crystal  space group  case  theory  cell volume per atom [Å3/atom]  expt.
ordered Ga<sub>0.75</sub>Al<sub>0.25</sub>N  P3m1  -2.4% isotropic strain within the (10-10) plane  PET-OMat-S (machine-learned potential)  11.1  -
VTa<sub>2</sub>NbN<sub>4</sub>  P3m1  -  PET-OMAD-S (machine-learned potential)  12.2  -
NaCl-type CuO  -  -  PBEsol  9.1  CuO (C2/c): volume = 10.11 Å³/atom (diffraction)
HfZr<sub>2</sub>GeO<sub>8</sub>  P-4m2  at 16 GPa  PET-OMAD-S+D3(BJ) (machine-learned potential)  9.9  -